According to DFT-PBEsol, the (111) facet of cuprite (Cu2O) (7.4-Å-thick slab) has an electron affinity (EA) of 4.3 eV. Experiment gives Cu2O (cuprite, Pn-3m) an electron affinity of 3.1 eV (300 K, approximate value).

According to DFT-PBEsol, the (001) facet of monoclinic RhNi2Al3 (C2/m) (6.2-Å-thick slab) has a work function of 4.9 eV.

At the DFT-PBE level, clinopyroxene MgGeO3 shows a minimum nearest-neighbour distance of 1.727 angstrom.

According to revPBE, the (001) facet of Pd (5.9-Å-thick slab) has a calculated energy gap of 0.0 eV. Experimentally, bulk Pd (Fm-3m) has a band gap of 0 eV (a metal, no gap).

At the HSE03 level, the (11-20) facet of rhombohedral BAlAsSb (R3m) (7.8-Å-thick slab) shows a calculated energy gap of 1.1 eV.

At the PBE+D3(BJ) level, a sheet of 3R-MoS2 (R3m) (4 layers) shows a cleaving energy of 0.6 J/m2.

According to r2SCAN+SOC, a neutral W_Si center (next to 3 Mo, 5 Si, 1 V and 1 W) in orthorhombic VWMoSi6 (Fmm2) (relative to the pure elements, supercell of 27 atoms) (remark: doubtful: it includes the strain energy of another functional's geometry) has a formation energy of 2.8 eV.

At the HSE06+D3(BJ) level, orthorhombic In2GaAsSb2 (Imm2) (remark: doubtful: the step to a band edge, which was taken from another method's bands, may not hold here) shows a calculated energy gap of 0.0 eV.

At the optB88-vdW level, a neutral V_Mo center (site 1 of 2) in orthorhombic TaWMo2Se8 (Pmm2) (24 atoms per supercell) shows a density of states N(E) averaged over approximately EF ± 0.4 eV of 0.294 states/eV per atom.

According to r2SCAN+D3(BJ), the (11-20) facet of rhombohedral Sr2N (R-3m) (7.6-Å-thick slab) has a valence band maximum below the vacuum level of 2.1 eV.

At the DFT-PBEsol level, the (11-20) facet of trigonal ScInN2 (P3m1) (7.1-Å-thick slab) shows a calculated energy gap of 1.4 eV.

At the SevenNet-l3i5 (machine-learned potential) level, Ni4P2SbAsS4 (P1) shows a mean atomic volume of 15 Å³/atom.

At the DFT-r2SCAN level, BaS (P63/mmc) shows a mean atomic volume of 33 Å³/atom. As measured, BaS (Fm-3m) has a volume of 32.58 Å³/atom (diffraction).

According to DFT-PBEsol, the (100) facet of orthorhombic Ru3Ir (Imm2) (8.1-Å-thick slab) has a mean nearest-neighbour distance of 2.573 angstrom, a distance between the top and bottom atomic planes of the slab of 6.537 angstrom and a minimum nearest-neighbour distance of 2.562 angstrom.

According to DFT-PBE, delafossite AuAlO2 (R-3m) (remark: doubtful: it includes the strain energy of another functional's geometry) has a ΔHf of -1.9 eV/atom.

According to DFT-PBEsol, the (110) facet of tetragonal NbAs (I4_1md) (6.1-Å-thick slab) has a work function of 3.9 eV.